Calculated properties

| compound | space group | case | theory | remark | volume [Å³/atom] | measured |
|---|---|---|---|---|---|---|
| tetragonal Mg5PrY2 | I4/mmm | - | DFT-PBEsol | - | 25.7 | - |
| orthorhombic CaZnO2 | Pmmn | - | rigid-ion Morse (force field) | - | 11.4 | - |
| rhombohedral Hf5Ga2B3 | R-3m | - | MACE-MPA-0 (machine-learned potential) | - | 16.9 | - |
| Ba2AgLiTe2F2 | P-4m2 | - | DFT-HSE06 | - | 25.0 | - |
| trigonal WSi4C5 | P3m1 | - | DFT-PBEsol | - | 10.8 | - |
| Hf3C2N | P-3m1 | - | DFT-PBEsol | - | 11.9 | - |
| hexagonal IrNi5 | P-62m | pressure: 4 GPa | HSEsol | doubtful | 11.2 | - |
| triclinic C12H14Cl2P2O8 | P-1 | - | r2SCAN+D3(BJ) | - | 10.6 | - |
| rhombohedral Nb2Mn3Mo | R-3m | - | SevenNet-0 (machine-learned potential) | - | 14.5 | - |
| orthorhombic Ag2S3 | Immm | - | DFT (LDA) | - | 18.3 | - |
| PdNi3B2 | Fmm2 | +2% uniaxial strain along [100] | BEEF-vdW | - | 9.8 | - |
| rhombohedral Cd3Zn4S3Se4 | R3m | - | DFT-r2SCAN | - | 19.4 | - |
| CoPt3 | P4/nmm | - | EAM (force field) | - | 14.0 | CoPt3 (Pm-3m): volume = 14.06 Å³/atom (diffraction) |
| trigonal TiP2O6F2 | P-3 | pressure: 1.5 GPa | r2SCAN+D3(BJ) | - | 12.2 | - |
| WC-type ZrSe | P-6m2 | - | DFT (LDA) | - | 19.0 | - |
| tetragonal Au2ZnSnS4 | P-42c | - | DFT-r2SCAN | - | 22.6 | - |
| tetragonal Mg2SnSiN4 | I-4 | (001) biaxial strain, ε = -4.5% | DFT (LDA) | - | 11.6 | - |
| hexagonal ZrAuGa | P6_3/mmc | - | DFT-r2SCAN | - | 18.2 | - |
| cubic Mn3VRh4 | Im-3m | - | DFT-PBEsol | - | 13.4 | - |
| SnPb4S2Te3 | I4mm | -0.8% biaxial strain in the (001) plane | DFT-PBEsol | - | 29.6 | - |
| tetragonal ScZrRuIn | P4mm | - | AM05 | - | 19.0 | - |
| Be3Zn3S4Te2 | P3m1 | +1.5% biaxial strain in the (0001) plane | DFT-PBEsol | - | 19.7 | - |
| hexagonal Zr6GaP2 | P-62m | (0001) biaxial strain, ε = +3% | DFT-PBEsol | - | 19.4 | - |
| trigonal Zr6CO2 | P-31m | - | mBEEF | - | 16.1 | - |